DFT results

body-centered cubic Nb(1 1 0), thickness t = 4.6 Å; SevenNet-l3i5 (machine-learned potential); surface energy: 1.88 J/m² [measured: Nb (Im-3m): mean surface energy 2.1 J/m² (high temperature, near melting point)]
GaAl4As4Sb (space group Cm, monoclinic), Te_As center (site 4 of 4), 1 of 12 replaced; DFT (PBE); substitution energy: 1.00 eV
WNbO4 (tungsten niobium oxide) (space group Cmmm, orthorhombic), (0 1 0) facet, thickness t = 10.6 Å; DFT (PBE); density of states within about 0.2 eV of the Fermi level: 0.465 states/eV per atom
intermetallic YMn6Sn6 (space group P6/mmm, hexagonal); DFT (PBE); density of states within about 0.4 eV of the Fermi level: 0.588 states/eV per atom; spin polarisation near the Fermi level: -17.28 %; largest spin moment on one atom: 2.353 μB [measured: ordered moment 2.15 μB (for Mn, roughly, at 2 K, by neutron diffraction)]